Formula	Space group	Theory	Remark	Computed E_gap [eV]	measured
Nb2PtTe4	#12	r2SCAN	-	0.00	-
Ag24BeO32Si7	#146	r2SCAN	-	0.00	-
Be3BiHf2	#166	r2SCAN+rVV10	-	0.00	-
hexachlorobenzene (C6Cl6)	-	HSE06	-	4.45	-
AlSb	F-43m	HSE06	-	1.76	band gap = 1.58 eV (indirect)
TaSi2	I4/mmm	r2SCAN	-	0.00	TaSi2 (P6422): band gap = 0 eV (a metal, no gap)
Na2S3Ti	#12	DD-RSH-CAM	-	2.53	-
In4Se5	Cmcm	HSE06	-	1.86	-
O8PdSn3	#65	HSE06	-	2.40	-
As15BeIn15Te	#8	HSEsol	-	0.64	-
O2PtZn	#47	r2SCAN	-	0.00	-
Cr2O12TiZr2	#60	HSE06	-	3.31	-
Cu2Al2Te3Se	C2	r2SCAN+rVV10	-	1.40	-
BaSr3Mn2Ti2O12	Pmmm	HSE06	-	2.29	-
La3Se6Y	#206	HSE06	-	2.76	-
BCsP4Si3	#11	HSE06	-	0.35	-
Cu3FeS4	I-42m	r2SCAN	-	0.00	-
CuO4ScZn2	#164	r2SCAN	-	1.65	-
Cl2H6Li3O6Sb	#150	HSE06	-	5.85	-
Al4N9Y6Zr6	#164	r2SCAN	-	0.00	-
CsCu4Sb3	#123	r2SCAN+rVV10	-	0.00	-
Al3InP4	#26	r2SCAN	-	2.08	-
O7Pd2Pr2	#227	r2SCAN	4f levels left out	0.86	-
Ag8AsP7N16	P-4	r2SCANh	-	2.94	-